DFT results

| Crystal | Symmetry | Theory | Calculated smallest direct gap [eV] | expt. |
|---|---|---|---|---|
| WMoS<sub>2</sub>Se<sub>2</sub> | Cm | PBE0@PBE | 2.421 | WMoS2Se2 (alloy, P63/mmc): optical gap = 1.74 eV (nanostructure, UV-Vis absorbance) |